compound	space group	system	theory	remark	result	measured
tetragonal CuCa2AsO4	No. 123	-	GGA-PBE	without LO-TO splitting	ω_max(Γ) 476 cm⁻¹	-
trigonal InSc2N3	No. 164	-	GGA-PBE	-	mh* (harmonic average over directions) 0.415 m0	-
monoclinic Co2Pt2GeSi3	No. 6	-	GGA-PBEsol	-	a 5.290 Å; unit cell dimension b 3.447 Å; c-axis length 5.923 Å; mass per unit volume 10.22 g/cc; mean nearest-neighbor separation 2.346 Å; conventional-cell β 90.28 °	-
tetragonal In2NP	No. 115	-	DFT-LDA	-	Voigt–Reuss–Hill shear modulus 37.42 GPa; Hill Young's modulus EH 99.51 GPa; elastic stiffness coefficient c11 162.8 GPa; elastic stiffness coefficient c12 52.34 GPa; elastic stiffness coefficient c13 80.00 GPa; elastic stiffness coefficient c33 126.1 GPa	-
C15 CaPt2	Fd-3m	-	GGA-PBE	-	B0 134 GPa	-
cubic strontium titanium trioxide	-	+0.8% uniaxial strain along [111]	rigid-ion Morse (force field)	-	lowest optical phonon frequency at Γ (imaginary shown as negative) 162.7 cm⁻¹	-
SbB3N4	Pmm2	on the lattice of AlB3N4	PBE+D3(BJ)	-	near-Fermi-level density of states (DOS, window half-width ≈ 0.2 eV) 0.302 states/eV per atom	-
rhombohedral SrBaF2Cl2	No. 166	-	vdW-DF-C09	-	mean atomic volume 24 A^3/atom	-
monoclinic In2Cd3SiO8	No. 8	-	GGA-PBE	-	enthalpy of formation -1.5 eV per atom	-
α-anhydrous cadmium sulfate	-	-	GGA-PBEsol	-	a 6.543 Å; unit cell dimension b 4.726 Å; c-axis length 4.759 Å; mass per unit volume 4.705 g/cc; mean nearest-neighbor separation 1.611 Å	a = 6.558, b = 4.698, c = 4.719 Å (diffraction, on the paper's own axes), density 4.691 g/cm³ (293 K)
tellurium-I	-	-1.6% biaxial strain in the (0001) plane	PBE+D3	-	mean atomic volume 33 A^3/atom	unstrained Te (P3221): volume 33.77 Å³/atom (diffraction)
orthorhombic Ni2FeMo	No. 47	+3% biaxial strain in the (001) plane	GGA-PBEsol	-	mean atomic volume 12 A^3/atom	-